Calculated properties

| Formula | Case | Functional | Average volume per atom [Å³/atom] | experiment |
|---|---|---|---|---|
| beta-zirconium molybdate | biaxially strained by -3% in the (010) plane | PBE | 13.3 | unstrained ZrMo2O8 (C2/c): volume = 13.00 Å³/atom (diffraction) |